[DFT (PBEsol)] rhombohedral GaBP2 in No. 160, pressurized to 4.5 GPa: a = 3.460 Å, lattice parameter c = 17.41 Å, density = 3.932 g cm⁻³, average nearest-neighbor distance = 2.046 Å, mean distance d_avg of the 4 nearest atoms from the Ga site = 2.244 Å
[DFT (PBEsol)] trigonal Ga5AlSb6 in No. 156: a = 4.330 Å, lattice parameter c = 21.17 Å, density = 5.345 g cm⁻³, average nearest-neighbor distance = 2.646 Å
[PBE+D3(BJ)] Mo2SSe2Te in P3m1, at 4 GPa: a = 3.253 Å, lattice parameter c = 12.38 Å, density = 7.457 g cm⁻³, average nearest-neighbor distance = 2.506 Å, shortest Te nearest-neighbour distance = 2.683 Å, maximum first-shell bond length around tellurium = 2.683 Å
[DFT (PBE)] Er3Tb5Co2Pb2 in F-43m: a = 13.60 Å
[DFT (PBEsol)] GaAlPSb in R3m: a = 4.099 Å, lattice parameter c = 20.19 Å, density = 4.230 g cm⁻³, average nearest-neighbor distance = 2.444 Å, shortest Ga nearest-neighbour distance = 2.466 Å, maximum first-shell bond length around gallium = 2.636 Å
[DFT (PBE)] CoSiSb in Pbca: a = 5.702 Å, unit cell dimension b = 6.332 Å, lattice parameter c = 11.30 Å
[DFT (PBEsol)] trigonal Li2MnF6 in No. 164, (0001)-plane biaxial strain: +1%: a = 8.581 Å, lattice parameter c = 4.354 Å, density = 3.280 g cm⁻³, average nearest-neighbor distance = 1.858 Å, shortest Li nearest-neighbour distance = 1.992 Å, maximum first-shell bond length around lithium = 2.100 Å; vs experiment: unstrained Li2MnF6 (P-3m1): a = 8.42, c = 4.59 Å (diffraction)
[DFT (PBEsol)] monoclinic Li6S2HCl in No. 5: a = 6.692 Å, unit cell dimension b = 5.796 Å, lattice parameter c = 8.917 Å, density = 1.385 g cm⁻³, conventional-cell β = 99.69 degrees